FeWN2 in #194 by r²SCAN+rVV10 -> ρ 11.44 g/cm³, E_compound − E_competing phases 78 meV/atom, cohesive energy Ec 6.12 eV per atom, Fermi-level density of states 0.23 per eV per atom
TiMnRuIr in #216 by r²SCAN+rVV10 -> maximum local magnetic moment 3.76 μB, Js 0.00 T, absolute spin polarisation at the Fermi level 0.0 %, min(E_non-FM) − EFM -17.2 meV per magnetic atom
KVO3 in P21 by G0W0 with the Bethe-Salpeter equation (from r²SCAN) (remark: estimated for the indirect exciton, with the direct one at 3.36 eV) -> calculated G0W0+BSE optical gap 3.26 eV; vs expt.: KVO3 (Pbcm): band gap = 3.1 eV (powder, 295 K, diffuse reflectance)
Rb2Te5 in #12 by DFT-HSE06 -> calculated smallest direct gap 1.25 eV
Cs2Co3S4 in #72 by r²SCAN+rVV10 -> atomic volume 23.9 A^3/atom; vs expt.: volume = 24.73 Å³/atom (diffraction)
BaMg5Sb4 in #82, no spin by r²SCAN+rVV10 -> atomic volume 29.9 A^3/atom
titanium(IV) oxide in #137 by DFT-HSE06 -> calculated smallest direct gap 4.10 eV; vs expt.: TiO2 (anatase, I41/amd): smallest direct gap = 3.5 eV
V2SnC MAX phase in #194 by DFT-r2SCAN -> E_f -0.39 eV per atom
GdRh6SnB2 in P4/mmm by DFT-r2SCAN -> maximum local magnetic moment 7.04 μB, Js 0.51 T, absolute spin polarisation at the Fermi level 32 %, min(E_non-FM) − EFM 10 meV per magnetic atom
CeCo2Al6 in #123 by DFT-r2SCAN -> atomic volume 16.2 A^3/atom
half-Heusler ThRhSb by optB86b-vdW -> calculated Eg 0.73 eV
CaPbV2O6 in #107 by DFT-r2SCAN -> maximum local magnetic moment 0.69 μB, Js 0.00 T, min(E_non-FM) − EFM -30 meV per magnetic atom
CsVI3 in #194 by r²SCAN+rVV10 fit to orders -> Curie-Weiss temperature from energy mapping -367 K
Li2NiN in P4/mmm by DFT-r2SCAN -> net magnetization 0.00 μ_B/atom
PtTcF8 in #5 by DFT-r2SCAN -> calculated Eg 1.68 eV
Mn4Zn3Al in Im-3m by DFT-r2SCAN -> maximum local magnetic moment 3.73 μB, Js 1.50 T, absolute spin polarisation at the Fermi level 42 %, min(E_non-FM) − EFM 29.2 meV per magnetic atom
spinel cobalt(II) chromite by r²SCAN+U -> bulk modulus 198 GPa; vs expt.: bulk modulus = 209 GPa (powder, synchrotron XRD in diamond anvil cell)
Cs2PoO3 in #147 by DFT-r2SCAN -> E_f -1.42 eV per atom
MnFeCo in #129 by DFT-r2SCAN (remark: the magnetic order is undecided) -> maximum local magnetic moment 3.47 μB, Js 0.00 T, absolute spin polarisation at the Fermi level 0.0 %, min(E_non-FM) − EFM -9 meV per magnetic atom
K3TlAc4Se8 in #12 by r²SCAN+rVV10 -> E_f -1.98 eV per atom
Ag2Hg3S4 in #50 by DFT-HSE06 -> calculated smallest direct gap 2.50 eV
Li5Fe3O8 in #10 by DFT-r2SCAN -> net magnetization 0.00 μ_B/atom
La2NiFeO6 in #148, double counting: following, kelvin: 600 by PBEsol+DMFT at 600 K, paramagnetic -> Eg (DMFT, paramagnetic) 0.0 eV, DMFT quasiparticle mass enhancement m*/mb 7.0, Sommerfeld parameter γ per f.u. in dynamical mean-field theory (DMFT) 43.8 mJ/(mol K²), maximum persistent local magnetic moment along one axis in the paramagnetic state (DMFT) 4.0 μB, maximum instantaneous local moment along a single axis (DMFT) 4.14 μB
Cs4FeS5 in #2 by r²SCAN+rVV10 -> E_f -1.09 eV per atom